Ag₂Te₂Se (C2/m, #12) by WC => density of states within about 0.2 eV of the Fermi level 0.555 states/eV per atom
CsLuCdTe₃ (Cmcm, #63) by optB88-vdW => volume 37.3 Å³/atom; vs experiment: volume 36.40 Å³/atom (293 K, diffraction)
CsCaBi (P4/nmm, #129), at 3 GPa by HSE06 => elastic constant C33 44.39 GPa, elastic constant C44 4.11 GPa, Poisson's ratio (Hill average) 0.357, longitudinal speed of sound in a polycrystal 2.783 km/s, transverse speed of sound in a polycrystal 1.311 km/s, elastic Debye temperature 128.4 K
C14 TiCr₂ by HSE06 => volume 13.0 Å³/atom; vs experiment: volume 14.05 Å³/atom (diffraction)